Computed values

cubic scandium dodecaboride, (001) slab, 7.4 Å film by PW91 -> calculated bandgap 0.0 eV [experiment: bulk ScB12 (phase not stated): band gap 0 eV (a metal, no gap)]
In3GaSe4 (Pm) by DFT-HSE06 -> calculated bandgap 1.1 eV
cuprite-type disilver oxide by HSEsol -> calculated bandgap 1.0 eV [experiment: band gap 1.46 eV]
A7 elemental phosphorus by rev-vdW-DF2 -> calculated bandgap 0.0 eV [experiment: P (black phosphorus): band gap 0.31 eV (direct, bulk)]
Cs3Bi2Br9 (P-3m1) by DFT-PBEsol -> calculated bandgap 2.4 eV [experiment: band gap 2.54 eV (undoped)]
TiTa (No. 65), (100) slab, 6.5 Å film by DFT-PBE -> calculated bandgap 0.0 eV
4H-stannic sulfide, two-dimensional structure, 3 layers by HSE06@PBE -> calculated bandgap 2.2 eV [experiment: bulk SnS2 (4-layer polytype, P63mc): band gap 2.22 eV (optical absorption)]
HgTiN<sub>2</sub> (No. 156), (11-20) slab, 6.9 Å film by DFT-HSE06 -> calculated bandgap 2.4 eV
Ge (germanium) (No. 206), (110) slab, 4.9 Å film, hydrogen-capped by DFT-PBE -> calculated bandgap 1.5 eV
Li<sub>2</sub>AgCl<sub>3</sub> (No. 71), (010) slab, 10.5 Å film by DFT-PBE -> calculated bandgap 3.0 eV
InAlO<sub>3</sub> (No. 161) by DFT-r2SCAN -> calculated bandgap 3.1 eV
CoNiGeSi (No. 11), (010) slab, 8.1 Å film by RPBE -> calculated bandgap 0.0 eV
ordered Hf<sub>0.5</sub>Zr<sub>0.5</sub>Si (No. 11), (100) slab, 5.3 Å film by DFT-r2SCAN -> calculated bandgap 0.0 eV
ordered PbS<sub>0.25</sub>Se<sub>0.5</sub>Te<sub>0.25</sub>, two-dimensional structure by HSE06@PBE -> calculated bandgap 1.6 eV
Mg2Cu3Ag (R-3m) by WC -> calculated bandgap 0.0 eV
SnSSe (No. 12), two-dimensional structure, 2 layers by PBEsol+D3(BJ) -> calculated bandgap 0.8 eV [experiment: SnSSe (alloy, P-3m1): band gap 1.59 eV (nanostructure, diffuse reflectance)]
orthorhombic perovskite strontium zirconium trioxide (No. 62) by DFT-r2SCAN -> calculated bandgap 4.3 eV
β-trigermanium tetranitride by DFT-PBE -> calculated bandgap 2.2 eV
CaSO<sub>4</sub> (anhydrous calcium sulfate) (No. 216), (110) slab, 6.0 Å film by HSE06@PBE -> calculated bandgap 6.8 eV
In<sub>3</sub>PAs<sub>2</sub> (No. 156) by HSEsol -> calculated bandgap 0.6 eV [experiment: In3PAs2 (alloy, F-43m): band gap 0.7 eV (0 K, transmission edge and photoluminescence)]
Ca, (110) film, about 10 Å thick, with La for the outermost Ca by DFT-PBEsol -> calculated bandgap 0.0 eV
chalcopyrite silver gallium disulfide, (110) slab, 8.2 Å film by PBE0@PBE -> calculated bandgap 3.5 eV [experiment: bulk AgGaS2 (I-42d): band gap 2.62 eV (298 K)]
SnGeSe2 (Pmc21) by HSE06@PBE -> calculated bandgap 1.1 eV
In<sub>2</sub>GaAsSb<sub>2</sub> (No. 44), (010) slab, 5.7 Å film by DFT-PBEsol -> calculated bandgap 0.0 eV
Ni2PtFe3 (C2/m) by DFT-PBEsol -> calculated bandgap 0.0 eV
AlB<sub>2</sub>N<sub>3</sub> (No. 9), (010) slab, 8.0 Å film by HSE06@PBE -> calculated bandgap 3.7 eV
SnGeSi<sub>5</sub>C<sub>5</sub> (No. 8) by optB88-vdW -> calculated bandgap 0.0 eV
YAl3O6 (Cm) by HSE06@PBE -> calculated bandgap 5.6 eV
ordered In<sub>0.5</sub>Ga<sub>0.5</sub>Se (No. 160), two-dimensional structure, 1 layer by PBE+D3 -> calculated bandgap 1.6 eV
ordered WS<sub>0.5</sub>Se<sub>1.5</sub> (No. 12), two-dimensional structure, 2 layers by r2SCAN+D3(BJ) -> calculated bandgap 1.5 eV
HfSeS (No. 8) by HSE06@PBE -> calculated bandgap 1.6 eV
Ta<sub>3</sub>Ge<sub>5</sub>Si (No. 5), (001) slab, 6.7 Å film by DFT-r2SCAN -> calculated bandgap 0.0 eV